DFT results

crystal; symmetry; system; method; remark; result; experimental value
Ti2Nb; I4/mmm; (001) surface, 13.1 Å film; DFT-PBEsol; -; density of states within about 0.2 eV of the Fermi level 1.702 states/eV per atom; -
ScVO4; Cmcm; Sn substituting for V, 1 in 6; vdW-DF-C09; -; "calculated widest gap near the Fermi level 2.848 eV; calculated gap between filled and empty levels 0.016 eV"; undoped ScVO4 (I41/amd): optical gap = 3.49 eV (77 K, lowest band of the luminescence excitation spectrum)
Ag6AsPS6; R3, no. 146; -; DFT-r2SCAN; -; formation energy -0.17 eV/atom; -
A15 PtTi3; -; vanadium replacing platinum, 1 in 8; DFT-HSE06; -; substitution energy 3.81 eV; -
AlBN2; P-4m2, no. 115; neutral point defect Va(N) (next to 2 Al and 2 B), 32-atom cell, from the pure elements; DFT-r2SCAN; -; formation energy 5.32 eV; -
La4P3F; Cmmm; -; optB88-vdW; -; density of states within about 0.4 eV of the Fermi level 0.387 states/eV per atom; -
YHfTiRh3; I4/mmm; -; SevenNet-0 (machine-learned potential); -; volume 17.8 Å³/atom; -
Y5Sb3; P63/mcm, no. 193; point defect As(Sb), 1 in 12; AM05; doubtful: it includes the strain energy of another functional's geometry; substitution energy -0.24 eV; -
SmTl3; Pm-3m; -; DFT-r2SCAN; -; volume 28.5 Å³/atom; volume = 26.16 Å³/atom (diffraction)
LaCoSb2; P4/nmm; neutral La-on-Co antisite, 32-atom cell; PBEsol+DMFT; -; "largest lasting moment of a d shell in the paramagnet 0.643 μB; largest instantaneous moment of a d shell 1.503 μB"; -
Cu5Pt4Ni2W; Cm, no. 8; -; DFT-PBEsol; -; formation energy -0.14 eV/atom; -
InGa3Al2N6; C2; (100) surface, 4.8 Å film; optPBE-vdW; -; electron affinity 4.53 eV; -
GaPd2Ba; R-3m, no. 166; (11-20)-oriented surface, 8.8 Å film; DFT-PBEsol; -; work function 3.27 eV; -
CoFe5; P4/mmm, no. 123; point defect Ni(Co), 1 in 4; DFT-PBEsol; -; substitution energy 0.33 eV; -
Mn7Fe; Fm-3m; neutral Fe vacancy, 32-atom cell; DFT (LDA); -; "density of states within about 0.4 eV of the Fermi level 1.459 states/eV per atom; net spin moment of the cell 0.000 μB; largest spin moment on one atom 0.000 μB"; -
HfCrAs2; P-3m1, no. 164; point defect Sc(Hf), 1 in 8; DFT-PBEsol; -; "density of states within about 0.4 eV of the Fermi level 0.497 states/eV per atom; net spin moment of the cell 0.000 μB; largest spin moment on one atom 2.566 μB"; -
Ir3S8; R-3, no. 148; -; DFT-r2SCAN; -; "lattice constant a 7.987 Å; lattice constant c 9.969 Å"; -
AlCo3Nb2; P63/mmc, no. 194; (10-10)-oriented surface, 12.6 Å film; HSEsol; -; calculated band gap 0.00 eV; -
Nb3TiCN3; R3m, no. 160; (11-20)-oriented surface, 6.2 Å film; DFT-r2SCAN; -; density of states within about 0.2 eV of the Fermi level 0.432 states/eV per atom; -
Pd2BaGe; R-3m, no. 166; (11-20)-oriented surface, 8.7 Å film; DFT-PBEsol; -; density of states within about 0.2 eV of the Fermi level 0.837 states/eV per atom; -
PtSrAs; I41md, no. 109; (110)-oriented surface, 13.6 Å film; DFT-HSE06; -; calculated band gap 0.00 eV; bulk PtSrAs (P63/mmc): band gap = 0 eV (a metal, no gap)
MgZnSnO4; Imma; -; DFT-HSE06; -; "calculated widest gap near the Fermi level 3.287 eV; calculated gap between filled and empty levels 3.287 eV"; -
Al4InPt3Ca2; P-4m2, no. 115; neutral point defect In(i), 30-atom cell, from the pure elements; DFT-HSE06; doubtful: it includes the strain energy of another functional's geometry; formation energy 1.41 eV; -
Zn2Mg3STe4; Cm, no. 8; -; DFT-HSE06; -; calculated band gap 1.66 eV; -
ZnRh4Hf2Sc; R-3m, no. 166; point defect Al(Zn), 1 in 4; rev-vdW-DF2; -; density of states within about 0.4 eV of the Fermi level 0.597 states/eV per atom; -
BaSO4; Pnma; -; DFT-HSE06; -; "lattice constant a 8.911 Å; lattice constant b 5.507 Å; lattice constant c 7.200 Å; density 4.388 g/cm³; mean distance to the nearest neighbour 1.690 Å; shortest distance between two atoms 1.461 Å"; a = 8.88 Å (oP24, on the paper's own axes), density = 4.49 g/cm³ (298 K)
vacancy-ordered double perovskite rubidium hexabromotitanate(IV); -; -; DFT-r2SCAN; -; "shear modulus (Hill average) 7.25 GPa; Young's modulus (Hill average) 18.52 GPa; elastic constant C11 20.09 GPa; elastic constant C12 10.67 GPa; elastic constant C44 9.69 GPa; Poisson's ratio (Hill average) 0.276"; -
Al2PdLa2; C2/m, no. 12; point defect Ga(Al) (4-fold site), 1 in 12; DFT-r2SCAN; -; density of states within about 0.4 eV of the Fermi level 0.748 states/eV per atom; -
Ni8YLa3; Cm, no. 8; -; DFT (LDA); -; density of states within about 0.4 eV of the Fermi level 0.649 states/eV per atom; -
Sc4Pt2AuAg; R-3m; (11-20) surface, 11.7 Å film; HISS; -; work function 3.70 eV; -
AlPt5Mg4; P4/mmm, no. 123; -; DFT-PBEsol; -; formation energy -0.87 eV/atom; -
Nb4Ti4Si5Ge3; Pm, no. 6; neutral point defect Va(Ge) (site 2 of 3), 32-atom cell, from the pure elements; DFT-HSE06; doubtful: it includes the strain energy of another functional's geometry; formation energy 2.52 eV; -